With RPBE, we obtain for ordered Sn0.5Ge0.25Si0.25 (space group R3m, #160) (remark: doubtful: it includes the strain energy of another functional's geometry) an energy of formation of 0.1 eV/atom.

Calculations on neutral antisite silicon on the carbon sublattice in CSi5 (space group P-6m2, #187) (supercell size: 36 atoms, chemical potential limit: C-rich) with r2SCAN meta-GGA yield a defect formation energy of -2.0 eV.

Calculations on a nanosheet of nickel gallium sulfide (space group P-3m1, #164) (1 ML) with rev-vdW-DF2 yield a cleavage energy of 0.3 J/m2.

Calculations on the (110) surface plane of MoSi6W2 (space group I4/mmm, #139) (4.5 Å thin film) with DFT (PBEsol) yield a surface energy of 2.5 J/m2.

With DFT (PBEsol), we obtain for the (100) surface plane of Al5Ga (space group C2/m, #12) (6.0 Å thin film) a surface energy of 1.1 J/m2.

With r2SCAN meta-GGA, we obtain for the (0001) surface plane of Al2GeNi9 (space group P-3m1, #164) (18.3 Å thin film) (remark: doubtful: it includes the strain energy of another functional's geometry) a surface energy of 2.2 J/m2.

With PBE+rVV10L, we obtain for the (110) surface of Cu2InAl3 (space group Fmm2) (8.6 Å film) (remark: doubtful: it includes the strain energy of another functional's geometry) a surface energy of 1.1 J/m2.

Calculations on silver-site cadmium in α′-Ag3In (space group Pm-3m, #221) (1 of 24 replaced) with DFT-LDA yield a density of states within about 0.4 eV of the Fermi level of 0.300 states/eV per atom.

With DFT (PBE), we obtain for a neutral Te vacancy in CuTe2 (space group Pa-3) (24-atom cell) a density of states within about 0.4 eV of the Fermi level of 0.595 states/eV per atom.

Calculations on AlInO3 (space group R32, #155) with rSCAN yield a calculated band gap of 3.2 eV.

With DFT (PBEsol), we obtain for a neutral lithium self-interstitial in Bi2KLiO6 (space group R3, #146) (30-atom cell, chemical potentials of the pure elements) a defect formation energy of -3.2 eV.

With PET-OMat-S (machine-learned potential), we obtain for the neutral silicon vacancy in epsilon-cobalt monosilicide (supercell size: 32 atoms, chemical potential limit: Co-rich) a defect formation energy of 0.8 eV.

With SevenNet-l3i5 (machine-learned potential), we obtain for C2PbSi12Sn (space group R3m, #160) an energy of formation of 0.3 eV/atom.

Calculations on the (110) surface of zinc-blende CdSe (space group F-43m) (11.0 Å film) with DFT (PBE) yield a mean distance to the nearest neighbour of 2.635 Å, a distance between the film's outermost nuclei of 9.101 Å and a shortest distance between two atoms of 2.606 Å.

Calculations on a nanosheet of BiSbSe2Te with DFT (PBE) yield an electron affinity of 4.6 eV.

With optB88-vdW, we obtain for the (100) surface plane of Hf2N2O (space group C2/m, #12) (4.4 Å thin film) a calculated band gap of 1.5 eV.

Calculations on Co2CuNi2 (space group Immm, #71) with DFT (PBEsol) yield a lattice constant a of 2.456 Å, a lattice constant b of 3.470 Å, a lattice constant c of 12.38 Å, a density of 9.402 g/cm³, a mean distance to the nearest neighbour of 2.425 Å and a shortest distance between two atoms of 2.417 Å.

With PET-OMat-S (machine-learned potential), we obtain for the (010) surface of ZrGa2 (space group Cmmm) (13.0 Å film) a surface energy of 1.2 J/m2.

Calculations on a sheet of B4PN3 with HSE06 hybrid DFT yield a calculated band gap of 3.8 eV.

With MACE-MPA-0 (machine-learned potential), we obtain for the (010) surface plane of orthorhombic silver sulfate (8.5 Å thin film) a surface energy of 0.2 J/m2.

Calculations on the (110) surface plane of fcc cobalt (8.7 Å thin film) with DFT (PBE) yield a density of states within about 0.2 eV of the Fermi level of 1.162 states/eV per atom, a spin polarisation near the Fermi level of -74.08 % and a largest spin moment on one atom of 1.835 μB.

As measured, Cd0.2Zn0.8S (alloy, F-43m) has a band gap of 3.25 eV (film, 190 nm, optical absorption). Calculations on ordered Cd0.2Zn0.8S (space group R3m, #160) with RPBE yield a calculated smallest direct gap of 1.821 eV.

Calculations on the (100) surface plane of ordered Zr0.5Ti0.5O2 (space group Pmma, #51) (9.7 Å thin film) with DFT (PBEsol) yield a surface energy of 0.9 J/m2.

Calculations on Cu2Ni (space group Immm, #71) with DFT-LDA (remark: doubtful) yield a density of states within about 0.2 eV of the Fermi level of 0.539 states/eV per atom.